NiLiSbO4 [No. 91] by r2SCANh => band gap by r2SCANh 3.37 eV, excess of the least direct gap over the band gap by r2SCANh 0.00 eV
orthoferrite samarium ferrite [No. 62] by r2SCANh (remark: 4f levels left out) => band gap by r2SCANh 3.06 eV, excess of the least direct gap over the band gap by r2SCANh 0.00 eV [expt.: optical gap 2.06 eV]
double perovskite strontium nickel molybdate [No. 87] by r2SCANh => band gap by r2SCANh 3.07 eV, excess of the least direct gap over the band gap by r2SCANh 0.00 eV [expt.: Sr2NiMoO6 (I4/m): band gap 2.1 eV (nanostructure, optical absorption)]